- 2H-WSe2 in P63/mmc, hexagonal: GFN1-xTB (tight binding) G_Hill 40.06 GPa, VRH Young's modulus 96.71 GPa, elastic modulus C11 183.2 GPa, elastic modulus C12 24.10 GPa, elastic modulus C13 11.92 GPa; vs measured: WSe2 (P63/mmc): Young's modulus = 258.6 GPa (monolayer)
- simple cubic Bi in Pm-3m, cubic: PET-MAD-S 1.6 (machine-learned potential) G_Hill 23.24 GPa, VRH Young's modulus 59.81 GPa, elastic modulus C11 119.5 GPa, elastic modulus C12 10.27 GPa, elastic modulus C44 12.00 GPa, Poisson's ratio ν_H in the Hill approximation 0.286; vs measured: Bi (R-3m): shear modulus = 12 GPa (cast), Poisson's ratio = 0.33 (polycrystal, 295 K); Bi (rhomboedrisch, R-3m): Young's modulus = 33 GPa
- SnSi3 in P3m1, trigonal, in the GeSi3 lattice: PET-MAD-S 1.6 (machine-learned potential) G_Hill 38.41 GPa, VRH Young's modulus 104.1 GPa, elastic modulus C11 172.9 GPa, elastic modulus C12 97.51 GPa, elastic modulus C13 77.75 GPa, elastic modulus C33 231.1 GPa
- hexagonal WC in P-6m2, hexagonal, in the WN lattice: PET-OMat-S (machine-learned potential) G_Hill 275.2 GPa, VRH Young's modulus 673.1 GPa, elastic modulus C11 783.3 GPa, elastic modulus C12 239.1 GPa, elastic modulus C13 197.5 GPa, elastic modulus C33 808.8 GPa; vs measured: unstrained WC (P-6m2): shear modulus = 262 GPa (298 K), C11 = 720 GPa (single crystal), C12 = 254 GPa (single crystal, ultrasonic pulse-echo), C13 = 267 GPa (single crystal), C33 = 972 GPa (single crystal); unstrained WC (hexagonal, P-6m2): Young's modulus = 708.04 GPa (293 K)
- MnCoF4 in Cmmm, orthorhombic: PET-OMat-S (machine-learned potential) G_Hill 28.72 GPa, VRH Young's modulus 77.93 GPa
- rock-salt GeS in Fm-3m, cubic: MACE-MPA-0 (machine-learned potential) G_Hill 32.21 GPa, VRH Young's modulus 83.94 GPa, elastic modulus C11 156.3 GPa, elastic modulus C12 28.43 GPa, elastic modulus C44 19.58 GPa, Poisson's ratio ν_H in the Hill approximation 0.303
- KHg4As3 in P4/mmm, tetragonal: PET-OMat-S (machine-learned potential) (remark: doubtful: it relaxed to a cell whose proportions differ from the given one's by over 8%) G_Hill 5.41 GPa, VRH Young's modulus 15.41 GPa, elastic modulus C11 41.48 GPa, elastic modulus C12 30.17 GPa, elastic modulus C13 30.22 GPa, elastic modulus C33 42.03 GPa
- C5Ge3Si2 in Cm, monoclinic: GFN1-xTB (tight binding) G_Hill 111.3 GPa, VRH Young's modulus 274.4 GPa